First-principles data

Crystal  Symmetry  Case  experimental value  Theory  Calculated VBM–CBM gap [eV]
NbAu4  I4/m  -  -  DFT-HSE06  0.00
tin(IV) fluoride (SnF4)  I4_1md  -  -  DFT-r2SCAN  3.99
Ga4Al2Sb3P3  P3m1  -  -  DFT-HSE06  0.24
YAgSSe  Cmm2  -  -  DFT-r2SCAN  1.33
Mo3TiC2Ge2  P3m1  -  -  DFT-HSE06  0.00
K3InBr4  I4/mmm  +3.6% biaxial strain in the (001) plane  -  DFT-PBEsol  2.44
tin monophosphide (SnP)  C2/m  -  -  rev-vdW-DF2  0.21
ordered Al0.25Ga0.75P0.5Sb0.5  C2  -2% biaxial strain in the (100) plane  -  DFT-HSE06  1.69
Sc2ZnGeN4  I-4  +1.6% biaxial strain in the (110) plane  -  DFT-HSE06  3.92
BaMgO2  P4/nmm  -  -  DFT-HSE06  4.06
distrontium cuprate (Sr2CuO3)  Immm  +2% biaxial strain in the (010) plane  unstrained Sr2CuO3 (single-chain cuprate, Immm): band gap 1.5 eV  DFT-HSE06  0.00
ScWF6  Fm-3m  -  -  DFT-HSE06  0.00